Crystal  Space group  System  Method  Remark  Result  expt.
HfSiC2  R3m  -  SevenNet-0 (machine-learned potential)  without LO-TO splitting  top zone-centre optical mode 775 cm-1  -
ScCo₂Pb  Fm3̄m  -  DFT-PBEsol  -  elastic stiffness c12 108.4 GPa; elastic stiffness c44 82.48 GPa; maximum atom-resolved spin moment 0.664 Bohr magnetons; Voigt-Reuss-Hill Poisson ratio ν_VRH 0.293; polycrystalline longitudinal sound velocity 4.782 km/s; v_t (polycrystal) 2.586 km/s  -
Mo2Al  P-3m1  -  DFT-r2SCAN  -  calculated bandgap energy 0.0 eV  -
Hf₃Zr₃As₃P₂N  Cm  -  optB86b-vdW  -  density of states N(E) averaged over approximately E_F ± 0.4 eV 0.195 states/eV per atom  -
MgHg3SSe2Te  Cm  +2.4% biaxial strain in the (100) plane  DFT-HSE06  -  calculated minimum direct energy gap 0.650 eV; strain energy per atom 8.903 meV atom⁻¹; average in-plane stress (σ_xx + σ_yy)/2 (tensile > 0) 2.033 GPa  -
Ta₃ZrW₂  P4/mmm  uniaxial [001] strain of +1%  r²SCAN+SOC  -  density of states N(E) averaged over approximately E_F ± 0.2 eV 0.907 states/eV per atom; strain energy per atom 0.947 meV atom⁻¹; axial stress under uniaxial loading (tensile positive) 1.789 GPa  -
LaAlSi₂  P3̄m1  -  SevenNet-l3i5 (machine-learned potential)  -  volume 22 Å^3/atom  volume = 21.80 Å³/atom (diffraction)
TiCoAl₂  P4/mmm  -  DFT-HSE06  -  density of states N(E) averaged over approximately E_F ± 0.2 eV 0.367 states/eV per atom; spin polarization near the Fermi level -3.03 %; maximum atom-resolved spin moment 1.800 Bohr magnetons  -
In₃AlP₃As  Pmm2  -  DFT-PBEsol  -  formation enthalpy -0.3 eV atom⁻¹  -
Ca2RhZn3  R-3m  -  DFT-PBEsol  -  basal-plane ρλ 11.15 10⁻¹⁶ Ω m²; ρ × λ parallel to the c axis 18.31 10⁻¹⁶ Ω m²; Voigt-Reuss-Hill Poisson ratio ν_VRH 0.304; polycrystalline longitudinal sound velocity 4.571 km/s; v_t (polycrystal) 2.425 km/s; θ_D from elastic constants 307.2 K  -
Y2Sc2Se3S  Pm  -2% biaxial strain in the (001) plane  DFT-r2SCAN  -  longest Y–X distance (X = first-shell neighbor) 2.950 Å; ε_zz (z normal to the (001) plane) 1.682 %  -
SrHg₂O₃  Immm  -  DFT-r2SCAN  -  density of states N(E) averaged over approximately E_F ± 0.2 eV 0.198 states/eV per atom  -